formula; space group; system; experimental value; theory; remark; result
Ti2NbCN2; Imm2; -; -; optB88-vdW; -; DOS within ~0.2 eV of EF 0.388 states/eV per atom
PtCo3Si4; R3; -; -; MACE-MPA-0 (machine-learned potential); without LO-TO splitting; highest Γ-point phonon frequency 377 cm-1
TaNb2Sb3; Cm; -; -; PET-OMat-S+D3(BJ) (machine-learned potential); without LO-TO splitting; highest Γ-point phonon frequency 250 cm-1
TaW2O8; Cmmm; -; -; PBE; -; formation energy per atom -2.31 eV per atom
InBN2; R3m; -; -; r2SCAN; -; mean atomic volume 10.6 Å³ per atom
ZrNBr; Cmmm; at 6 GPa; -; r2SCAN; -; DOS within ~0.2 eV of EF 0.240 states/eV per atom
ScGa2Al5N8; P-42m; -; -; PET-MAD-S 1.6 (machine-learned potential); -; lowest zone-centre optic mode frequency (negative when imaginary) 172.1 cm-1
SnTiO2Se; Pmm2; -; -; SevenNet-0 (machine-learned potential); doubtful: it relaxed to a cell whose proportions differ from the given one's by over 8%; formation energy per atom -1.65 eV per atom
BaSrTi2O6; Pmm2; -; -; SevenNet-0 (machine-learned potential); -; formation energy per atom -3.16 eV per atom
Co3Au3Al2; Fmmm; -; -; optB86b-vdW; doubtful: it includes the strain energy of another functional's geometry; formation energy per atom -0.11 eV per atom
Mn2Sb3V3O14; R-3m; -; -; PBE+U; -; "a 7.174 Å; c-axis length 17.13 Å"
Tl3NbSe4; I-43m; -; -; revTPSS; -; calculated smallest direct gap 1.973 eV
La5Sn3; P63/mcm; -; -; r2SCAN; -; mean atomic volume 34.7 Å³ per atom
MgCdZn2S4; P3m1; biaxially strained by +1.5% in the (0001) plane; -; HSE06+D3(BJ); -; calculated VBM–CBM gap 2.79 eV
MoRu; P-6m2; P = 7.5 GPa; -; vdW-DF-cx; -; lowest zone-centre optic mode frequency (negative when imaginary) 141.9 cm-1
HfTa3C4; Pmmm; -; -; optB86b-vdW; doubtful: it includes the strain energy of another functional's geometry; formation energy per atom -0.80 eV per atom
δ′-Ti2N; -; (001) biaxial strain, ε∥ = +1.5%, ε⊥ = 0; -; AM05; -; "DOS within ~0.2 eV of EF 0.444 states/eV per atom; strain energy Es 9.334 meV per atom; half-trace of the in-plane stress tensor (compression negative) 7.339 GPa"
CdHfO3; R3c; -; -; B3LYP; -; calculated smallest direct gap 4.527 eV
SnTiS2Se2; -; atomically thin sheet; -; r2SCAN; -; calculated VBM–CBM gap 0.00 eV
In2GaAlAs2P2; Pmm2; [100], [010] shear strain component = +1.5%; -; LDA; -; calculated VBM–CBM gap 0.72 eV
Rb2InAlSe4; I-42m; -; -; HSE06@PBE; -; calculated smallest direct gap 3.071 eV
PtPdSe2S2; -; atomically thin sheet, biaxially strained in plane by +0.8%; -; PBE; -; me* 0.71 m₀
Pd3PtGe2Sn2; Pm; -; -; PBEsol; -; N(EF) 0.238 states/eV per atom
InAl5P6; Pmm2; on the lattice of InAl5As6; -; PBE; -; mh* (harmonic average over directions) 0.466 m₀
Hg2O; Pn-3m; -; -; WC; doubtful; DOS within ~0.2 eV of EF 0.221 states/eV per atom
NaBiO3; R3c; started as Cc; -; r2SCAN; doubtful; c-axis length 14.17 Å
ScIn2YN4; P3m1; +3% biaxial strain in the (11-20) plane, other dimensions held; -; r2SCAN; -; half-trace of the in-plane stress tensor (compression negative) 7.412 GPa
Sc4Mn2Al2Sn3; Ibam; -; -; PBE; -; mean atomic volume 20.4 Å³ per atom
NbAg3; Pm-3m; -; -; PBE; -; "DOS within ~0.2 eV of EF 2.193 states/eV per atom; average vF 1.765 10⁵ m/s"
rock-salt BaS; Fm-3m; +2% [110] uniaxial strain, lateral dimensions fixed; unstrained BaS (Fm-3m): highest zone-centre phonon = 150 cm⁻¹ (infrared reflection TO mode); PET-OMAD-S (machine-learned potential); without LO-TO splitting; highest Γ-point phonon frequency 146 cm-1
MgSnGe2Sb4; Cm; under uniaxial strain of -1.5% in the [010] direction; -; MACE-MPA-0 (machine-learned potential); -; mean atomic volume 26.3 Å³ per atom
Cd2AsCl; R-3m; P = 6 GPa; -; PBE+D3(BJ); -; "DOS within ~0.2 eV of EF 0.200 states/eV per atom; average vF 6.165 10⁵ m/s"